DFT results

orthorhombic perovskite YGaO3 by MACE-MPA-0+D3(BJ) (machine-learned potential) -> Voigt–Reuss–Hill shear modulus 86.34 GPa, Hill Young's modulus EH 224.7 GPa, Poisson's ratio (Hill) 0.301, polycrystalline longitudinal sound velocity 7.028 km/s, polycrystalline transverse sound velocity 3.749 km/s, θD^el 557.8 K
TiGe (titanium germanide) (Cmcm) by MACE-MPA-0 (machine-learned potential) -> atomic volume 16 Å³/atom
Ga11GeSe6S6 (P3), distant dopant pair by TPSSh -> calculated largest eigenvalue gap in the neighborhood of the Fermi level 1.116 eV, calculated energy of the lowest unoccupied state relative to the highest occupied state 1.116 eV
RaCoO6At (P312), neutral copper interstitial, vs. pure elements, 27 atoms/cell by DFT (PBEsol) -> formation energy E_f 2.1 eV
Zn2TaN3 (zinc tantalum nitride) (Cmc21), (100) face, slab thickness = 14.6 Å by HISS -> calculated band gap Eg 4.0 eV; vs measured: Zn2TaN3 (alloy, P63mc): band gap = 2.4 eV (film, UV-Vis absorption)
TiMoSe4 (C2/m) by optB86b-vdW (remark: doubtful: it includes the strain energy of another functional's geometry) -> heat of formation -0.8 eV per atom
Pb2CoTeO6 (C2/m), Ni substituting for Co, 1 in 4 by DFT (r2SCAN) -> net spin magnetisation per cell 11 μ_B, largest on-site spin moment 2.640 μ_B
intermetallic Ti2CoNi (Amm2) by HSEsol -> D(E) averaged from about 0.4 eV below to about 0.4 eV above EF 0.485 states/eV per atom
BiSe2 (bismuth selenide) (P-1), silicon replacing bismuth, site fraction 1/12 by rev-vdW-DF2 (remark: doubtful: it includes the strain energy of another functional's geometry) -> substitution energy 1.0 eV
AuSn4Sb3 (Pmn21) by r2SCAN+SOC -> D(E) averaged from about 0.4 eV below to about 0.4 eV above EF 0.173 states/eV per atom
EuTiO3Cl (C2/m) by DFT (PBEsol) -> lattice parameter a 9.725 Å, b 3.882 Å, unit-cell edge length c 10.02 Å, D_calc 5.195 g/cc, mean NN distance 2.103 Å, β angle of the conventional unit cell 106.7 °
B2 PdAl by optB88-vdW -> D(E) averaged from about 0.4 eV below to about 0.4 eV above EF 0.335 states/eV per atom
SrLaIr (P3m1), Gd substituting for La, 1 in 9 by PET-OMat-S (machine-learned potential) -> substitution energy 0.3 eV
VCrMnGe (F-43m), (110) surface, 6.1 Å film by DFT (r2SCAN) (remark: doubtful) -> D(E) averaged from about 0.2 eV below to about 0.2 eV above EF 0.561 states/eV per atom, spin polarization P close to the Fermi level -39.19 %, largest on-site spin moment 3.251 μ_B
intermetallic Fe5Co2Pt2Ni (P4mm) by DFT (PBEsol) -> K0 220 GPa
ordered Cd0.75Hg0.25S (P-43m), aluminum replacing mercury, site fraction 1/4 by MS0 (remark: doubtful) -> substitution energy -1.7 eV
ScFeGe (scandium iron germanide) (I4/mmm), silicon replacing germanium, site fraction 1/10 by SevenNet-0 (machine-learned potential) (remark: doubtful: it relaxed to a cell whose proportions differ from the given one's by over 8%) -> substitution energy 0.0 eV
intermetallic Au3In3Sn2 (Pmm2), (110) face, slab thickness = 7.1 Å by PET-MAD-S 1.6 (machine-learned potential) -> E_surf 0.4 J m-2
intermetallic PtAu3 (P-6m2) by r2SCAN+SOC -> D(E) averaged from about 0.2 eV below to about 0.2 eV above EF 0.376 states/eV per atom, Fermi velocity averaged over the Fermi surface 8.827 10⁵ m/s
Na2ZrCl6 (R-3) by rVV10 (remark: without LO-TO splitting) -> maximum zone-center phonon frequency (no LO-TO splitting) 305 cm⁻¹
fcc Ir (Fm-3m), neutral iridium self-interstitial, vs. pure elements, 27 atoms/cell by DFT (r2SCAN) -> formation energy E_f 11.3 eV
ordered Cd2Sn0.5Ge0.5O4 (C2/m), neutral oxygen vacancy (next to 3 Cd and 1 Sn), vs. pure elements, 28 atoms/cell by DFT (LDA) (remark: doubtful: it includes the strain energy of another functional's geometry) -> formation energy E_f 3.2 eV
rutile HfO2, neutral oxygen vacancy, 24-site supercell, μ_Hf at the Hf-rich limit by DFT (r2SCAN) -> formation energy E_f 1.7 eV
intermetallic Fe2Pd8Ag (C2/m) by DFT (r2SCAN) -> atomic volume 15 Å³/atom